Computed values

formula  space group  method  heat of formation [eV per atom]  expt.
Li2CdZnF6  R3  r²SCAN  -2.76  -
PdGa2Al  Cmcm  r²SCAN  -0.36  -
CaZrCu4Al2  P-6m2  r²SCAN  -0.29  -
Tl3NdAc2Te6  C2/m  r²SCAN+rVV10  -1.30  -
La3Ni2Zn2Si4  Immm  r²SCAN  -0.73  -
C10H11Br2CuNO5S  P-1  r²SCAN+rVV10  -0.33  -
Na4Y3TiS8  R-3m  r²SCAN  -1.98  -
Sc8PtSn2  C2/m  r²SCAN  -0.55  -
Cs2SnTe4  Pnma  r²SCAN+rVV10  -0.78  -
Rb2LiCdBr5  Cmc21  r²SCAN+rVV10  -1.63  -
CuIrO4  I41md  r²SCAN  -0.75  -
Cu3MoCl9  Cc  r²SCAN+rVV10  -0.86  -
half-Heusler TmAuSn  -  r²SCAN  -0.96  -
brucite Mg(OH)2  -  r²SCAN+rVV10  -1.91  formation enthalpy = -1.9167 eV/atom (brucite, 298.15 K)
MgHf2Au2  P4/mbm  r²SCAN  -0.47  -
C13H7F4N  P21  r²SCAN+rVV10  -0.29  -
black orthorhombic CsPbI3  -  r²SCAN+rVV10  -1.17  formation enthalpy = -538.9 kJ/mol (solution calorimetry in DMSO)
C10H15N5O6PbS2  P-1  r²SCAN+rVV10  -0.44  -
V6(P3O10)(P2O7)2  P21/m  r²SCAN+U  -2.47  -
Cr3B7O13F  F-43c  r²SCAN+U  -2.51  -
SrLa2Ga2  P4/mbm  r²SCAN  -0.48  -
Sc2MgCu  P4/mmm  r²SCAN  -0.15  -
EuPb2P2  R-3m  r²SCAN+rVV10  -0.67  -
Ba7BrClF12  P-6  r²SCAN  -4.00  -
TiMnFeSi  F-43m  r²SCAN  -0.41  -
gamma-Ag5Zn8  -  r²SCAN  -0.03  formation enthalpy = -0.0824 eV/atom (298 K)
Mg6AgIn2  C2/m  r²SCAN  -0.10  -
Li3CaP2  Immm  r²SCAN  -0.93  -
La3GaSe6  Cmc21  r²SCAN+rVV10  -1.93  -
In4Sn5  C2/m  r²SCAN  0.06  -
Ba2AcNpN4  P2/m  r²SCAN  -1.11  -
Sc6Ag5  Immm  r²SCAN  -0.16  -